First-principles data

CoSe [P63/mmc] (at 1.5 GPa) was studied in DFT (PBEsol), where its average volume per atom equals 14 Å^3/atom. Experiment gives CoSe (P63/mmc) at ambient pressure a volume of 15.12 Å³/atom (diffraction).

Sr2FeP3 [P2_1/c, #14] was studied in DFT (PBE), where its net magnetization equals 0.0 μ_B/atom.

Al2SbAs [R3m] was studied in MS2, where its calculated minimum vertical band gap equals 0.944 eV.

Within PBE+D3(BJ), HfZrSnSe6 [P3m1] (+2% biaxial strain in the (0001) plane) is found to have a ΔE vs. the undeformed cell of 7.800 meV per atom and a direction-averaged in-plane stress σip (positive for tension) of 2.467 GPa.

Within DFT (PBEsol), orthorhombic iridium monosilicide is found to have a crystal density of 13.03 g/cc, a mean nearest-neighbour (NN) spacing of 2.411 Å, a unit-cell parameter a of 5.531 Å, a unit cell dimension b of 3.243 Å, a lattice parameter c of 6.262 Å and an avg. NN distance at the Ir site (10 neighbors) of 2.649 Å. When IrSi (Pnma) is measured, the density is 13.1 g/cm³ and a = 5.558, b = 3.211, c = 6.273 Å (diffraction, on the paper's own axes).

AlZn [Pmma, #51] was studied in DFT (PBE), where its density of states N(E) averaged over approximately EF ± 0.2 eV equals 0.384 states/eV per atom.

lutetium niobate [P-4m2, #115] (at 20 GPa) was studied in DFT (PBEsol) (remark: doubtful), where its calculated minimum vertical band gap equals 2.197 eV.

Within DFT (LDA), CaCo2Zn9 [P6/mmm, #191] (-3.6% biaxial strain in the (0001) plane) (remark: doubtful: the average over energy may be far from the value at the Fermi level itself, and can even change the other way) is found to have a density of states N(E) averaged over approximately EF ± 0.4 eV of 0.539 states/eV per atom.

ordered In0.75Ga0.25Se0.75S0.25 [P3m1, #156] (-1.5% biaxial strain in the (0001) plane) was studied in PBE+D3(BJ), where its hole effective mass (harmonic mean over directions) equals 0.232 m0, its ΔE vs. the undeformed cell equals 3.442 meV per atom and its direction-averaged in-plane stress σip (positive for tension) equals -1.344 GPa.

Within mBJ, w-boron nitride [P6_3mc, #186] (-0.75% biaxial strain in the (0001) plane) is found to have a hole effective mass (harmonic mean over directions) of 0.706 m0.

Within DFT (PBEsol), TaNb [Cmmm] is found to have an average volume per atom of 18 Å^3/atom.

Within EAM (force field), Fe7Ni [C2/m, #12] (-0.8% uniaxial strain along [100]) is found to have a ΔE vs. the undeformed cell of 0.829 meV per atom and a longitudinal stress in uniaxial tension (+) or compression (−) of -2.920 GPa.

Co2AgTi [P-6m2, #187] was studied in EAM (force field), where its elastic tensor component C44 equals 43.25 GPa, its Voigt-Reuss-Hill Poisson ratio ν_VRH equals 0.344, its longitudinal acoustic velocity (polycrystalline average) equals 4.993 km s⁻¹, its S-wave velocity of the polycrystalline material equals 2.437 km s⁻¹ and its ΘD (elastic) equals 335.2 K.

Mn2ZnAl [P4/mmm, #123] (+0.8% uniaxial strain along [001]) was studied in PET-OMat-S (machine-learned potential), where its average volume per atom equals 13 Å^3/atom.

Within DFT (PBE), γ′-Fe4C [Pm-3m] (+3% uniaxial strain along [111], other dimensions held) is found to have a mean nearest-neighbour (NN) spacing of 2.062 Å, a shortest C nearest-neighbour distance of 1.910 Å and a maximum distance from C to its first-shell neighbors of 1.910 Å.

Within DFT (PBE), Li2ClF [P4/mmm] (+3% uniaxial strain along [100], other dimensions held) (remark: without LO-TO splitting) is found to have a maximum zone-center phonon frequency (no LO-TO splitting) of 474 cm⁻¹.

ordered PbS0.75Te0.25 [Cm, #8] was studied in DFT (PBE), where its heat of formation equals -0.4 eV per atom.

CaCdF4 [Cmmm, #65] was studied in DFT (PBE) (remark: doubtful), where its lowest q = 0 optical phonon frequency ν_opt (minus sign if imaginary) equals 94.08 cm⁻¹.

Within PET-OMat-S (machine-learned potential), TaCr5N6 [P-6m2, #187] is found to have an average volume per atom of 9 Å^3/atom.

Within SevenNet-0 (machine-learned potential), zinc-blende cadmium telluride (-3% biaxial strain in the (001) plane) (remark: without LO-TO splitting) is found to have a maximum zone-center phonon frequency (no LO-TO splitting) of 135 cm⁻¹. Measurements on unstrained CdTe (F-43m) find a highest zone-centre phonon of 141 cm⁻¹ (Raman scattering).

zirconium tetrachloride [P2/c, #13] (-3% uniaxial strain along [010]) was studied in PBE+D3(BJ), where its unit-cell parameter a equals 6.402 Å, its unit cell dimension b equals 7.185 Å, its lattice parameter c equals 6.257 Å, its crystal density equals 2.855 g/cc, its mean nearest-neighbour (NN) spacing equals 2.397 Å and its shortest Zr nearest-neighbour distance equals 2.325 Å. As measured, ZrCl4 (P2/c) has a = 6.361, b = 7.407, c = 6.256 Å (X-ray diffraction, on the paper's own axes). As measured, unstrained ZrCl4 (P2/c) has a density of 2.78 g/cm³ (single crystal, X-ray density, X-ray diffraction).

In3GaNSb3 [Amm2, #38] was studied in DFT (r2SCAN), where its average volume per atom equals 28 Å^3/atom.

Ta2GeC [Immm, #71] was studied in PET-OMAD-S (machine-learned potential) (remark: without LO-TO splitting), where its maximum zone-center phonon frequency (no LO-TO splitting) equals 803 cm⁻¹.

Hf3SiO4 [Imm2] was studied in DFT (PBEsol), where its calculated Eg equals 0.0 eV.

Ga3AsSb2 [Imm2, #44] (+1.8% shear strain between [010] and [001]) was studied in DFT (PBEsol), where its ΔE vs. the undeformed cell equals 1.146 meV per atom and its shear stress equals 0.762 GPa.

BaPd2CSe [P4mm, #99] was studied in DFT (PBEsol), where its heat of formation equals -0.2 eV per atom.

In7GaTeSe7 [P3m1] was studied in PET-MAD-S 1.6+D3(BJ) (machine-learned potential) (remark: without LO-TO splitting), where its maximum zone-center phonon frequency (no LO-TO splitting) equals 255 cm⁻¹.

Within DFT (PBE), TaV3C4 [Pm-3m, #221] is found to have an average volume per atom of 10 Å^3/atom.

Within DFT (PBE), orthorhombic iron ditelluride is found to have an average volume per atom of 21 Å^3/atom. Measurements on FeTe2 (Pnnm) find a volume of 21.44 Å³/atom (diffraction).

Within DFT (PBEsol), ordered AlSb0.25As0.75 [P3m1, #156] is found to have a S-wave velocity of the polycrystalline material of 2.995 km s⁻¹ and a ΘD (elastic) of 342.4 K.

K3Cl2Br [P-6m2] was studied in DFT (PBE), where its static dielectric constant equals 6.

ordered Hg0.25Zn0.75Ba0.5Ca0.5O2 [P4/mmm, #123] (+1.6% uniaxial strain along [100]) was studied in PET-OMAD-S (machine-learned potential), where its average volume per atom equals 15 Å^3/atom.